First-principles data

- Pd2Ni3(100) [C2/m, no. 12], d_slab = 3.7 Å: GGA-PBE surface energy 1.81 J m-2
- LiNb2O5 [P2/m, no. 10]: SevenNet-l3i5 (machine-learned potential) mean atomic volume 12.7 Å^3/atom
- 1T-iridium ditelluride(10-11), d_slab = 8.6 Å: DFT-LDA work function Φ 5.03 eV; vs expt.: IrTe2 (P-3m1): work function 5.3 eV (single crystal, (001) face, 298 K, photoemission secondary-electron edge)
- Ga4Al2P3Sb3 [Cm, no. 8]: MACE-MPA-0 (machine-learned potential) mean atomic volume 25.1 Å^3/atom
- Al4N3P [Pm], neutral Al vacancy (site 4 of 4), under +1.5% of biaxial strain in the (001) plane (on the ordered crystal's own axes), 32-atom cell: GGA-PBE total spin moment ms of the cell 1 μ_B, maximum atom-resolved spin moment 0.269 μ_B
- Al3PAsSb(010) [Imm2, no. 44], d_slab = 8.2 Å: PBE+D3(BJ) calculated minimum vertical band gap 1.155 eV
- α-LiH2N, neutral N vacancy, 32-atom supercell: WC total spin moment ms of the cell 1 μ_B, maximum atom-resolved spin moment 0.044 μ_B
- brizziite (sodium antimonate): r²SCAN mean atomic volume 12.9 Å^3/atom; vs expt.: volume 12.92 Å³/atom (diffraction)
- fcc titanium(110), d_slab = 5.7 Å: MEAM (force field) surface energy 2.25 J m-2; vs expt.: Ti (phase not stated): mean surface energy 1.69 J/m² (solid-vapor, at the melting point)
- Ba2TiNbO6 [P4/mmm, no. 123]: GGA-PBE ρ 6.249 g cm⁻³, mean nearest-neighbour distance 2.207 Å, unit-cell edge length a 5.765 Å, c 4.088 Å, avg. distance from Ba to its 12 NNs 2.885 Å
- ordered Si0.5Ge0.5 [P1, no. 1]: B3LYP (remark: doubtful: the step to a band edge, which was taken from another method's bands, may not hold here) calculated largest spacing between adjacent energy levels near the Fermi level 1.597 eV, calculated energy gap between occupied and unoccupied states 1.597 eV; vs expt.: Si0.5Ge0.5 (alloy, amorphous): optical gap 1.45 eV (film, hydrogenated a-Si,Ge:H, about 50 at.% Ge, glow discharge, Tauc plot)
- ZrSnS2Te2 [P3m1, no. 156], neutral Sn-on-S antisite defect (next to 3 Zr), relative to the pure elements, supercell of 24 atoms: PET-OMat-S (machine-learned potential) (remark: doubtful: it includes the strain energy of another functional's geometry) energy of formation 2.54 eV
- tetragonal PWO(001), d_slab = 11.6 Å: HSE06@PBE (remark: doubtful: the step to a band edge, which was taken from another method's bands, may not hold here) electron affinity χ 3.62 eV
- In2GaSe4 [P3m1, no. 156], isolated sheet, 1 monolayer: PBE+D3(BJ) mean nearest-neighbour distance 2.580 Å, geometric thickness (center to center of the outermost atoms) 10.33 Å, unit-cell edge length a 4.077 Å
- RuCoGeSi [P21], (100) surface, 4.6 Å film: GGA-PBEsol surface energy 2.25 J m-2
- CoCuSi2(100) [Pmn2_1, no. 31], d_slab = 5.1 Å: GGA-PBE surface energy 1.61 J m-2
- ordered GeS0.5Te0.5 [Pm, no. 6], neutral Ge self-interstitial, relative to the pure elements, supercell of 32 atoms: SevenNet-0 (machine-learned potential) energy of formation 0.59 eV
- InGaSeTe, neutral Te-on-Se antisite in a sheet, 36-atom cell: HSE (remark: doubtful) electron affinity χ 3.85 eV
- Co2Pd(001) [Immm, no. 71], d_slab = 15.8 Å: GGA-PBEsol work function Φ 4.34 eV
- MgCd5S3Se3 [Pm, no. 6], neutral Se self-interstitial, relative to the pure elements, supercell of 24 atoms: GGA-PBE (remark: doubtful: it includes the strain energy of another functional's geometry) energy of formation 2.07 eV
- ReCrO6 [P4/mmm, no. 123]: PET-OMAD-S (machine-learned potential) mean atomic volume 12.4 Å^3/atom
- TaNb2Al9 [Immm], neutral H interstitial, 36-atom cell: vdW-DF-cx (remark: doubtful: the average over energy may be far from the value at the Fermi level itself, and can even change the other way) electronic DOS in a window of about ±0.4 eV centered on the Fermi energy 0.178 states/eV per atom
- LaSnPb2 [P4/mmm]: WC (remark: doubtful: it includes the strain energy of another functional's geometry) energy of mixing ΔE_mix (reference states: LaPb3 and LaSn3, both in space group Pm-3m) 6.966 meV/atom
- ordered PbHf0.25Zr0.75O3 [I4mm, no. 107]: SevenNet-0 (machine-learned potential) formation energy from the elements -2.49 eV atom⁻¹
- Sn2SSe [Pmn21]: GGA-PBE calculated Eg 0.67 eV
- As4P3Br3, sheet: optB86b-vdW (remark: doubtful) electron affinity χ 4.67 eV
- Ag3In(10-10) [P-3m1, no. 164], d_slab = 7.8 Å: rev-vdW-DF2 (remark: doubtful: it includes the strain energy of another functional's geometry) surface energy 0.66 J m-2
- GeSnO4 [Cmmm], (010) surface, 10.0 Å film: rigid-ion Morse (force field) surface energy 1.95 J m-2
- ZrTa5C6 [P-3m1], neutral Ta vacancy (site 1 of 3), 48-atom cell, from the pure elements: r²SCAN+D3(BJ) energy of formation 5.69 eV
- B1 rubidium hydride, substitutional Na on the Rb site, substitution level 1/27: DFT-LDA (remark: doubtful: it includes the strain energy of another functional's geometry) substitution energy 0.47 eV
- 4H-ZnS [P63mc], (10-10) surface, 6.7 Å film: HSE06@PBE electron affinity χ 3.50 eV; vs expt.: ZnS (phase not stated): electron affinity 3.9 eV (300 K)
- magnesium metasilicate [C2/m, no. 12], substitutional Sb on the Mg site, doped with 25% antimony: GGA-PBEsol unit-cell edge length a 12.74 Å, b-axis lattice constant 2.816 Å, c 6.201 Å, average distance from the impurity site to the 6 nearest atoms 2.371 Å, relative change in mean atomic volume 13.70 %